Crystal & Symmetry & Case & Method & Remark & Result & expt. \\
\hline
Pt$_{5}$NiAs & Pmmm & Si$_{\mathrm{As}}$, 1-in-4 replacement & HSE06 & doubtful: it includes the strain energy of another functional's geometry & substitution energy -2.18 eV & - \\
Y2Cr2CSi2 & C2/m & (100) surface, 8.5 Å film & r2SCAN+rVV10 & - & density of states within about 0.2 eV of the Fermi level 0.497 states/eV per atom; spin polarisation near the Fermi level 30.61 %; largest spin moment on one atom 3.097 μB & - \\
Bi2Sb4Se3Te6 & Cm & - & HSE06+D3(BJ) & - & calculated smallest direct gap 0.439 eV; hole mass (harmonic mean over directions) 0.141 m_e & - \\
TiNbGe & I4/mmm & W substituting for Nb, 1 in 10 & HSE06 & - & substitution energy 0.54 eV & - \\
ordered Pt$_{2}$ZnSi$_{0.25}$Ge$_{0.75}$ & Cm & - & PBEsol & - & density of states within about 0.4 eV of the Fermi level 0.339 states/eV per atom; energy of mixing from Pt2ZnSi and Pt2ZnGe in the P21/m structure 1.527 meV/atom & - \\
Sc$_{4}$Pd$_{2}$CuGa & R$\bar{3}$m & Al$_{\mathrm{Ga}}$, 1-in-4 replacement & PBEsol & - & density of states within about 0.4 eV of the Fermi level 0.716 states/eV per atom & - \\
LuBiO$_{3}$ & Pnma & - & WC & - & calculated smallest direct gap 2.843 eV & - \\
ZrNbSn$_{2}$S$_{8}$ & Pm & Ga$_{\mathrm{Sn}}$ (site 2 of 2), 1-in-8 replacement & HSE06+D3(BJ) & doubtful: it includes the strain energy of another functional's geometry & substitution energy -0.49 eV & - \\
TiV3ZnAlC2 & Cm & - & r²SCAN & - & volume 12.2 Å³ per atom & - \\
AuGaS2 & R-3m & As substituting for S, 1 in 14 & r²SCAN & - & lattice constant a 3.618 Å; lattice constant c 21.61 Å; mean distance from the doped site to its 4 nearest neighbours 2.457 Å; change in volume per atom 1.220 % & - \\
ScTiPd$_{6}$ & P4/mmm & Au$_{\mathrm{Pd}}$ (next to 8 Pd and 4 Ti), 1-in-24 replacement & HSE06 & doubtful & substitution energy 0.09 eV & - \\
CdCrF$_{6}$ & R$\bar{3}$ & Ga$_{\mathrm{Cd}}$, 1-in-4 replacement & mTASK & - & net spin moment of the cell 9 μB; largest spin moment on one atom 2.519 μB & - \\
Cu$_{3}$V$_{2}$O$_{8}$ & - & (001) film, thickness t ≈ 12 Å & LDA+U & doubtful & magnetic moment 0.15 μB per atom & - \\
Na$_{6}$CdGe$_{2}$(010) slab & C2/m & 10.4 Å thick film & HSE12s & doubtful: it includes the strain energy of another functional's geometry & surface energy 0.41 J/m² & - \\
Sc3FeGa3Sn2 & P-62m & (10-10) surface, 6.0 Å film & LDA & - & work function 3.96 eV & - \\
Mg$_{4}$NiCu(101) slab & P4/mcc & 4.0 Å thick film & HSE06 & doubtful: it includes the strain energy of another functional's geometry & surface energy 0.99 J/m² & - \\
ZrTi$_{2}$Pt$_{3}$Si$_{3}$(11$\bar{2}$0) slab & P3m1 & 6.3 Å thick film & WC & - & work function 3.80 eV & - \\
SrSiO3 & Pna21 & Ge substituting for Si, 1 in 8 & HSE06 & - & lattice constant a 6.499 Å; lattice constant b 11.31 Å; lattice constant c 4.711 Å; mean distance from the doped site to its 4 nearest neighbours 1.746 Å; change in volume per atom 0.897 % & - \\
Ti2SiGe3 & C2 & - & r²SCAN & - & mean distance from Si to its 10 nearest neighbours 2.755 Å; mean distance from Ge to its 10 nearest neighbours 2.757 Å & - \\
SnO & Pca21 & sheet, 1 layer & HISS & - & calculated band gap 3.83 eV & SnO (P4/nmm): optical gap 4.2 eV (nanostructure, 1 layer, electron energy-loss onset) \\
Y$_{3}$Cu$_{2}$In$_{3}$(10$\bar{1}$0) slab & P$\bar{6}$2m & 12.9 Å thick film & LDA & - & density of states within about 0.2 eV of the Fermi level 0.834 states/eV per atom & - \\
Mo$_{3}$B$_{4}$ & Immm & - & HSE12s & - & calculated band gap 0.00 eV & - \\
Sr2LuWO6 & C2/m & - & PBEsol & doubtful: the cell isn't fully relaxed & density of states within about 0.4 eV of the Fermi level 0.351 states/eV per atom & - \\
MgPtCuIn & F-43m & (110) surface, 11.2 Å film & r2SCAN-L & - & work function 4.14 eV & - \\
ScCo$_{2}$Zn & Cmcm & - & MACE-MPA-0 (machine-learned potential) & - & volume 13.5 Å³ per atom & - \\
Ti4Pt4Ge3Si & R3m & - & HSE06 & - & calculated widest gap near the Fermi level 1.642 eV; calculated gap between filled and empty levels 1.642 eV & - \\
Nb$_{3}$AsS$_{6}$ & P2$_{1}$/m & - & r²SCAN & - & mean distance from As to its 3 nearest neighbours 2.346 Å & - \\
MnP-type NiSi & - & - & r²SCAN & - & bulk modulus 182 GPa & bulk modulus 165 GPa (powder, 300 K, synchrotron X-ray diffraction in a diamond anvil cell) \\
Sc$_{5}$Cu$_{4}$Al & P4/mmm & - & PET-MAD-S 1.6 (machine-learned potential) & - & lowest optical phonon at the zone centre (negative if imaginary) 61.33 cm⁻¹ & - \\
ordered Hf$_{0.375}$Zr$_{0.5}$Ti$_{0.125}$N & Cm & neutral V$_{\mathrm{N}}$ (site 8 of 8), 48-atom host supercell, chemical potentials taken from the elemental phases & LDA & doubtful: it includes the strain energy of another functional's geometry & formation energy 4.59 eV & - \\
Nb$_{6}$VAl & Pm$\bar{3}$ & Hf$_{\mathrm{V}}$, 1-in-4 replacement & r2SCAN-L & - & substitution energy 0.22 eV & - \\
Pd3CuIn2 & P4/mmm & (101) surface, 9.2 Å film & PBEsol & - & surface energy 1.56 J/m² & - \\